DFT results

According to r2SCAN+rVV10, PdCu2Sb2 in P63/mmc has an atomic volume of 18.3 Å³ per atom. According to r2SCAN+rVV10, ZrF4 in I41/amd has an atomic volume of 11.9 Å³ per atom. As measured, ZrF4 (P42/m) has a volume of 12.04 Å³/atom (293 K, diffraction). At the DFT-HSE06 level, GeTcO4 in Pmn21 shows an atomic volume of 10.1 Å³ per atom. According to DFT-r2SCAN, KSrSb in F-43m has an atomic volume of 42.7 Å³ per atom. According to r2SCAN+rVV10, MgIn2As2 in R-3m has an atomic volume of 24.6 Å³ per atom. At the DFT-HSE06 level, K2CoO3 in Cmce shows an atomic volume of 17.3 Å³ per atom. At the r2SCANh level, LaSc(BH4)6 in R32 shows an atomic volume of 10.5 Å³ per atom. At the DFT-r2SCAN level, Pt3CuIn2 in P6/mmm shows an atomic volume of 19.4 Å³ per atom. According to DFT-r2SCAN, ZnScO in P-3 has an atomic volume of 13.8 Å³ per atom. At the DFT-r2SCAN level, Hf2Te5 in P-3m1 shows an atomic volume of 33.1 Å³ per atom. According to r2SCAN+U, Gd2VO5 in C2/c has an atomic volume of 14.6 Å³ per atom. According to DFT-r2SCAN, Be3Sc2Th3O12 in Ia-3d has an atomic volume of 11.7 Å³ per atom. According to r2SCAN+rVV10, Zr2WSe7 in Pm has an atomic volume of 22.4 Å³ per atom. At the r2SCAN+rVV10 level, LaF in I41/amd shows an atomic volume of 23.5 Å³ per atom. At the DFT-r2SCAN level, CrNiSi2 in P21/m shows an atomic volume of 12.6 Å³ per atom. At the r2SCAN+rVV10 level, Sr2ThS4 in I-42d shows an atomic volume of 23.8 Å³ per atom. At the DFT-r2SCAN level, VRh2Ir in Cmcm shows an atomic volume of 13.5 Å³ per atom. According to r2SCAN+U, SrMnO2(SO4) in P21/c has an atomic volume of 12.7 Å³ per atom. According to r2SCAN+U, SrCuMn2O5 in P21/c has an atomic volume of 11.6 Å³ per atom. According to DFT-r2SCAN, HfPtSi in Pnma has an atomic volume of 16.0 Å³ per atom. As measured, it has a volume of 15.91 Å³/atom (diffraction). At the r2SCAN+rVV10 level, Y2IrSe5 in P21/m shows an atomic volume of 22.5 Å³ per atom. According to DFT-r2SCAN, K2O in P4/nmm has an atomic volume of 20.8 Å³ per atom. Experiment gives K2O (Fm-3m) a volume of 22.22 Å³/atom (diffraction). At the r2SCAN+rVV10 level, Cs2CuGaI6 in Imm2 shows an atomic volume of 41.3 Å³ per atom. According to DFT-r2SCAN, La2NbAg in Pmma has an atomic volume of 27.9 Å³ per atom.